DFT results

Formula	Symmetry	Case	Functional	Remark	Result	experiment
Be2CdZn2Te5	#119	-	PBEsol	-	cell volume per atom 27 A^3/atom	-
AgAl2S3I	#8	-	PET-MAD-S 1.6 (machine-learned potential)	-	bulk modulus 40 GPa	-
CaYZn4	#216	-	PBEsol	without LO-TO splitting	ω_max(Γ) 202 cm^-1	-
Al4S4TeSe	Cm	-4.5% biaxial strain in the (100) plane	HSE06+D3(BJ)	-	computed direct band gap 1.590 eV; strain-induced change in total energy 48.65 meV/atom; mean in-plane stress (negative in compression) -8.742 GPa	-
WPd3	P63/mmc	-	r2SCAN+rVV10	-	near-Fermi-level density of states (DOS, window half-width ≈ 0.2 eV) 0.714 states/eV per atom	-
Na2RhO2F	#164	-	B3LYP	-	computed direct band gap 3.874 eV	-
LaSc2In3Te6	#8	-	LDA	-	E_f -0.9 eV per atom	-
calcium metavanadate	#12	uniaxial ε_[001] = +1%, ε⊥ = 0	r2SCAN	without LO-TO splitting	ω_max(Γ) 1000 cm^-1	unstrained CaV2O6 (C2/m): highest zone-centre phonon 958 cm⁻¹ (powder, Raman spectroscopy)
GaAl2B2N5	Imm2	-	HSE06+BSE	-	n(589 nm) with excitonic effects 2.206	-
La2Cu	#140	-	vdW-DF-cx	doubtful: it relaxed to a cell whose proportions differ from the given one's by over 8%	cell volume per atom 27 A^3/atom	-
In3Zn2Sn	#123	using the Mg3Zn2Sn cell parameters	r2SCAN	-	mean NN distance 2.894 Å; average distance from the In site to the atoms in its nearest-neighbour shell 2.845 Å	-
Ca3Ag2	#71	-	PET-OMAD-S (machine-learned potential)	-	bulk modulus 31 GPa	-